Computed values

Formula, Symmetry, System, Functional, Remark, Result, measured
Cr1 P1 Pd1, P-62m, spins up-up-down, DFT-LDA, -, magnetic moment 0.32 μB per atom, -
Fe2 Mn5 Ni7, P4/mmm, -, SevenNet-l3i5 (machine-learned potential), doubtful: the cell is unstable against strain in DFT, shear modulus (Hill average) 53.95 GPa; Young's modulus (Hill average) 147.6 GPa; elastic constant C11 203.1 GPa; elastic constant C12 180.3 GPa; elastic constant C13 170.2 GPa; elastic constant C33 222.7 GPa, -
S5 Se1 Sn7 Te1, R3m, -, GAM, -, calculated band gap 0.32 eV, -
Ga2 Ru8 Ta1 Zr5, P2/m, +1.6% biaxial strain in the (100) plane, DFT (PBEsol), -, volume 16.1 Å³ per atom, -
CuO, P42/mmc, -, DFT (PBEsol), -, density of states within about 0.2 eV of the Fermi level 0.545 states/eV per atom; mean Fermi velocity 3.060 10⁵ m/s, -
F2 Xe1, I4/mmm, +1.5% uniaxial strain along [001], mBEEF, -, hole mass (harmonic mean over directions) 2.085 m_e, -
Pt2 Si3 Ti3 V1, P3m1, -, r2SCAN meta-GGA, -, volume 17.0 Å³ per atom, -
Co5 Fe7 Ni1 Pt1, P4mm, at 10 GPa, r2SCAN meta-GGA, -, change in volume -4.484 %, -
Pu1 Sn1, Fm-3m, -, DFT-LDA, not the ground state, magnetic moment 2.61 μB per atom, -
Ag1 Cu7, P-6m2, -, r2SCAN meta-GGA, -, lattice constant a 4.119 Å; lattice constant c 7.349 Å; density 8.500 g/cm³; mean distance to the nearest neighbour 2.371 Å; shortest distance from Ag to its first shell of neighbours 2.378 Å; longest distance from Ag to its first shell of neighbours 2.694 Å, -
Ge3 Y1, I4/mmm, -, TM, doubtful: it includes the strain energy of another functional's geometry, formation energy -0.51 eV per atom, -
B2 Ga1 N1 P2, P3m1, -, SOGGA, doubtful, electron effective mass 0.24 electron masses, -
BaMnOsO6, P312, -, DFT (PBEsol), doubtful, formation energy -1.79 eV per atom, -
Nb1 Pt1, P4/nmm, -, SevenNet-l3i5 (machine-learned potential), -, lowest optical phonon at the zone centre (negative if imaginary) 69.36 cm⁻¹, -
Co1 Mo4 Nb1, F-43m, -, GAM, not the ground state, calculated band gap 0.00 eV, -
Sr2Ni2CP2, C2/m, -, MACE-MPA-0 (machine-learned potential), -, volume 18.3 Å³ per atom, -
Ca2 Ga4 Li3 Ni1, P-4m2, -, r2SCAN meta-GGA, -, volume 18.7 Å³ per atom, -
HfZrTi2Cr2Ru2, P-4m2, -, DFT (PBEsol), -, bulk modulus 172 GPa, -
SnPtSe4, C2/m, -, rev-vdW-DF2, -, onset of strong absorption (10 per μm) 1.153 eV; reflectance at 589 nm 47.56 %; refractive index at 589 nm 4.064; extinction coefficient at 589 nm 2.314; refractive index at 193 nm 1.550; extinction coefficient at 193 nm 2.339, -
In, Immm, -, DFT (PBEsol), -, density of states within about 0.4 eV of the Fermi level 0.453 states/eV per atom, -
Br1 Ca1 O6 Rh1, P312, -, MACE-MPA-0+D3(BJ) (machine-learned potential), -, bulk modulus 75 GPa, -
Ta12IrRh3, Fm-3, -, r2SCAN meta-GGA, -, formation energy -0.40 eV per atom, -
La3 Pb7, Cmmm, -, DFT (PBEsol), -, formation energy -0.50 eV per atom, -
B3 N4 Sc1, P-43m, -, PET-MAD-S 1.6 (machine-learned potential), -, longitudinal speed of sound in a polycrystal 10.32 km/s; transverse speed of sound in a polycrystal 5.069 km/s; elastic Debye temperature 852.8 K, -
Cd1 O6 Sn4 Zn1, Pm, -, r2SCAN meta-GGA, -, lattice constant a 5.755 Å; lattice constant b 4.068 Å; lattice constant c 9.266 Å; density 5.734 g/cm³; mean distance to the nearest neighbour 2.090 Å; β of the conventional cell 91.94 °, -
Se1 Sn1 Te1, C2/m, -, rVV10, -, mean distance from the Sn site to its 6 nearest neighbours 2.982 Å, -
Nb2 Pd1 S6, C2/m, at 1 GPa, r2SCAN+D3(BJ), -, density of states within about 0.2 eV of the Fermi level 0.142 states/eV per atom, -
Al5Ni4, I4/mmm, -, MEAM (force field), -, volume 12.8 Å³ per atom, -
3R-WS2, R3m, +0.5% uniaxial strain along [1-100], r2SCAN+D3(BJ), -, volume 18.0 Å³ per atom, unstrained WS2 (R3m): volume = 17.74 Å³/atom (diffraction)
Cu1 Sn6 Te2, P-62m, -, HSE06 hybrid DFT, -, calculated band gap 0.00 eV, -
Fe1 Te3, P2₁/m, -, PBEsol+DMFT, -, largest lasting moment of a d shell in the paramagnet 0.678 μB; largest instantaneous moment of a d shell 1.825 μB; mass enhancement of the quasiparticles 1.507, -
In1 Sr1, R-3m, started as CuPt type, r2SCAN+D3(BJ)-ATM, -, calculated band gap 0.00 eV, -